First-principles data

According to DFT (LDA), TlCr5Se8 (space group C2/m) has a formation energy per atom of -0.42 eV per atom. At the DFT-PBE level, Ba5(BO3)3F (space group No. 62) shows a formation energy per atom of -2.90 eV per atom. According to r²SCAN0, monoclinic Sr2CaWO6 has a formation energy per atom of -3.03 eV per atom. According to r²SCAN+D4, cesium lutetium sulfide (CsLu7S11) (space group No. 64) has a formation energy per atom of -2.32 eV per atom. At the DFT (r2SCAN) level, MgO (space group Fm-3m) shows a formation energy per atom of -2.97 eV per atom. Experiment gives it a formation enthalpy of -601.7 kJ/mol (298.15 K, coarse-grained). According to DFT-PBE, 2H-tungsten diselenide (space group No. 194) has a formation energy per atom of -0.56 eV per atom. As measured, it has a formation enthalpy of -185.3 kJ/mol (298 K). At the rVV10 level, c-boron nitride shows a formation energy per atom of -1.22 eV per atom. In experiments on it, the formation enthalpy is -266.9 kJ/mol (powder, 298.15 K, fluorine bomb calorimetry). At the r²SCAN+D4 level, rocksalt lanthanum phosphide shows a formation energy per atom of -1.83 eV per atom. When it is measured, the formation enthalpy is -1.57 eV/atom (NaCl type). According to DFT-PBEsol, barium yttrium gallium telluride (Ba2YGaTe5) (space group No. 36) has a formation energy per atom of -1.30 eV per atom. At the hybrid DFT (HSE06) level, monoclinic GeP (space group C2/m) (remark: it relaxed far from the starting structure) shows a formation energy per atom of -0.03 eV per atom. In the lab, it shows a formation enthalpy of -21 kJ/mol (298.15 K). According to DFT-PBEsol, hexagonal Laves phase zirconium dialuminide has a formation energy per atom of -0.55 eV per atom. Experimentally, it has a formation enthalpy of -147 kJ/mol (298.15 K, value recommended from a review of earlier thermodynamic measurements). According to r²SCAN+rVV10, beta-cobalt aluminide has a formation energy per atom of -0.53 eV per atom. Measurements on it find a formation enthalpy of -26.4 kcal/mol (CsCl type). At the HSE06, corrected for spin-orbit coupling level, Ag5IO6 (space group R-3c) shows a formation energy per atom of -0.13 eV per atom. According to SCAN, cubic Cs2KMnF6 has a formation energy per atom of -3.06 eV per atom. According to hybrid DFT (HSE06), cesium carbonate (space group No. 14) has a formation energy per atom of -1.78 eV per atom. Measurements on it find a formation enthalpy of -1139.7 kJ/mol (298 K). At the r²SCANh level, rocksalt lithium bromide (space group No. 225) shows a formation energy per atom of -1.77 eV per atom. Experimentally, LiBr (Fm-3m) has a formation enthalpy of -83.9 kcal/mol (NaCl type, 298 K). According to RPA, B1 potassium fluoride (structure relaxed at the r²SCAN level) has a formation energy per atom of -2.92 eV per atom. As measured, it has a formation enthalpy of -567 kJ/mol (298.15 K, National Bureau of Standards evaluated thermochemical data). At the DFT-PBEsol level, copper diphosphide (space group No. 14) shows a formation energy per atom of -0.16 eV per atom. As measured, it has a formation enthalpy of -29 kcal/mol (298 K). According to revTPSS, ErSi2 (space group P6/mmm) has a formation energy per atom of -0.62 eV per atom. At the r²SCANh level, cubic titanium tetrabromide shows a formation energy per atom of -1.41 eV per atom. Experimentally, it has a formation enthalpy of -617.98 kJ/mol (298 K). At the vdW-DF3-opt2 level, calcium metavanadate (space group No. 12) shows a formation energy per atom of -2.78 eV per atom. Experimentally, it has a formation enthalpy of -2329 kJ/mol (298 K, Kubaschewski's thermochemical tables). According to revPBE, monoclinic violet tungsten oxide has a formation energy per atom of -2.00 eV per atom. In experiments on W18O49 (P2/m), the formation enthalpy is -13800 kJ/mol (monoclinic). According to r²SCAN+rVV10, layered perovskite strontium pyroniobate (space group No. 36) has a formation energy per atom of -3.25 eV per atom. At the r²SCAN, corrected for spin-orbit coupling level, sodium ytterbium sulfide (NaYbS2) (space group No. 166) shows a formation energy per atom of -1.93 eV per atom. At the MS2 level, orthorhombic calcium metagermanate perovskite shows a formation energy per atom of -2.36 eV per atom. When CaGeO3 (triclinic, P-1) is measured, the formation enthalpy is -1285.3 kJ/mol, or -2.6642 eV/atom (298 K). According to HSE06, corrected for spin-orbit coupling, PdPb2 intermetallic (space group No. 140) has a formation energy per atom of -0.26 eV per atom. According to DFT (r2SCAN), cubic Laves phase ytterbium dialuminide has a formation energy per atom of -0.49 eV per atom. At the DFT-PBEsol level, α-diniobium carbide (space group No. 62) shows a formation energy per atom of -0.56 eV per atom. In the lab, Nb2C (β) shows a formation enthalpy of -195 kJ/mol (298.15 K). According to DFT-PBEsol, Ba2V2Te2O11 (space group No. 11) has a formation energy per atom of -2.23 eV per atom. At the revTPSS level, hexagonal rhenium diboride shows a formation energy per atom of -0.45 eV per atom. At the rev-vdW-DF2 level, bromellite (beryllium oxide) shows a formation energy per atom of -2.93 eV per atom. In the lab, it shows a formation enthalpy of -145.4 kcal/mol (α, 298 K). At the r²SCAN+D3 level, γ-silver(I) tungstate (remark: D3 may have made this false) shows a formation energy per atom of -1.39 eV per atom. In experiments on Ag2WO4 (phase not stated), the formation enthalpy is -965.71 kJ/mol.